Crystal	Symmetry	System	Theory	Result	experimental value
Al2BaO4	#8	-	PBEsol	magnetic moment per atom 0.00 μ_B/atom	-
AlBe2B4	#71	-	anisotropic Eliashberg theory in r2SCAN	T_c (anisotropic Eliashberg, r2SCAN) 4.7 K	-
TlSbSeS	R3m	-	PBE	mean atomic volume 28.0 Å^3/atom	-
Ti6H	#162	-	r²SCAN	formation enthalpy -0.06 eV atom⁻¹	-
Sn2Hg3Dy3	#63	-	r²SCAN	volumetric mass density 11.11 g/cm3; energy relative to competing phases 2 meV/atom; DOS(E_F) 0.52 per eV per atom	-
PdSbAs	P213	-	r2SCAN+rVV10	volumetric mass density 8.23 g/cm3; energy relative to competing phases 10 meV/atom; cohesion energy 3.78 eV atom⁻¹; DOS(E_F) 0.24 per eV per atom	-
Mg2BaSi2	#139	-	r²SCAN	mean atomic volume 23.8 Å^3/atom	volume = 23.98 Å³/atom (diffraction)
InMg2Li2	#166	wavelength: 300, thickness: 10	PBEsol, from the optical spectrum	intraband plasma frequency 5.15 eV	-
FeKSe2	#119	-	r²SCAN	mean atomic volume 25.8 Å^3/atom	-
AgCs3O	#194	element: Ag	r2SCAN, harmonic	r2SCAN-calculated lowest optical vibrational frequency at Γ (minus sign for imaginary modes) 23 1/cm; r2SCAN maximum zone-center phonon frequency without the nonanalytic correction 312 1/cm; lowest wavenumber of the cell-doubling phonons calculated with r2SCAN (negative if imaginary) 11 1/cm; r2SCAN most negative phonon frequency (0 if no imaginary modes) 0 1/cm; highest phonon frequency calculated with r2SCAN 312 1/cm; mode-averaged phonon frequency ω_avg from the r2SCAN meta-GGA 84 1/cm	-
Li2CrO2F	P-3m1	-	r2SCAN+U	volumetric mass density 3.79 g/cm3; energy relative to competing phases 2 meV/atom	-
ZnPdNa2H6	#225	-	linear response in r2SCAN	electron-phonon mass enhancement parameter λ at the r2SCAN level 0.53	-
Bi4Pd3K	#164	-	PBEsol	ρ(300 K) for 8 nm × 8 nm wire 37.7 μΩ-cm	-
beta-Zn2BaP2	-	-	HSE06	calculated smallest valence-to-conduction band separation at the same k-point 0.98 eV; volumetric mass density 5.11 g/cm3; energy relative to competing phases 23 meV/atom	-
PbAgO2	#12	-	r²SCAN	static ε_r 20.0	-
Ru2YB2C	#139	-	r²SCAN	magnetic moment per atom 0.00 μ_B/atom	-